First-principles data

Q: What does PBEsol give for W5VN6 (space group P-6m2)?
A: The density of states within about 0.4 eV of the Fermi level is 0.486 states/eV per atom, the shear modulus (Hill average) is 193.0 GPa, the Young's modulus (Hill average) is 498.1 GPa, the elastic constant C11 is 686.3 GPa, the elastic constant C12 is 197.7 GPa and the elastic constant C13 is 259.5 GPa.

Task: estimate the HSE06 result for Sr5MgS6 (space group #12).
Answer: shortest distance from Mg to its first shell of neighbours 2.783 Å and longest distance from Mg to its first shell of neighbours 2.817 Å

Q: What does r2SCAN give for SiGe13 (space group I-4m2)?
A: The mean electron mass is 0.13 m_e.

Task: estimate the HSE06 result for LaPtCu4 (space group #216).
Answer: energy of formation -0.36 eV/atom

Task: estimate the r2SCAN result for Ta2MoSi6 (space group C222).
Answer: energy of formation -0.42 eV/atom

Q: What does LDA give for WMn2Si (space group #225)?
A: The elastic constant C44 is 138.9 GPa, the Poisson's ratio (Hill average) is 0.302, the longitudinal speed of sound in a polycrystal is 6.615 km/s, the transverse speed of sound in a polycrystal is 3.521 km/s and the elastic Debye temperature is 518.0 K.

Task: estimate the HSE06 result for BaZnBO3F (space group P-6).
Answer: calculated smallest direct gap 6.101 eV

Task: estimate the PBEsol result for Mg3NSb (space group Pm-3m).
Answer: calculated smallest direct gap 0.933 eV
As measured, Mg3NSb (Pm-3m) has a smallest direct gap of 1.3 eV (film, 295 K, optical absorption onset).